## SnCu2Pd2 (#12)
PET-MAD-S 1.6 (machine-learned potential) results
average volume per atom: 15 Å3/atom

## MgZn5Se6 (P-62m)
SevenNet-0 (machine-learned potential) results
remark: doubtful: it relaxed to a cell whose proportions differ from the given one's by over 8%
average volume per atom: 23 Å3/atom

## V2NiS4 (#12)
r²SCAN results
average volume per atom: 15 Å3/atom

## BaCrO4 (barium chromate) (#88)
HSE06 results
average volume per atom: 16 Å3/atom
experiment: BaCrO4 (Pnma): volume = 15.38 Å³/atom (diffraction)

## LiVF6 (C2/m)
PBEsol results
average volume per atom: 13 Å3/atom

## ZnPtZr4 (#12)
PET-OMAD-S (machine-learned potential) results
average volume per atom: 20 Å3/atom

## ZnCaBaAs2 (#36)
PBEsol results
average volume per atom: 26 Å3/atom

## SnPb4SSe4 (#12)
PBEsol results
average volume per atom: 27 Å3/atom

## RhCo4Al5 (P4/mmm)
r²SCAN results
average volume per atom: 12 Å3/atom

## SnInPt2Ba (#11)
r²SCAN results
average volume per atom: 24 Å3/atom

## Pt2AgB (R3m)
r²SCAN results
average volume per atom: 14 Å3/atom

## AlSrSiH (#156)
r²SCAN results
average volume per atom: 19 Å3/atom

## PtNi4Rh3Ag (#8)
HSE06 results
remark: doubtful: the cell isn't fully relaxed
average volume per atom: 14 Å3/atom

## ZrSnGeSiO8 (P1)
PBEsol results
average volume per atom: 20 Å3/atom

## Pt2Ni3Co3Fe6 (#38)
r²SCAN results
average volume per atom: 12 Å3/atom

## In5Sr (#191)
r²SCAN results
average volume per atom: 28 Å3/atom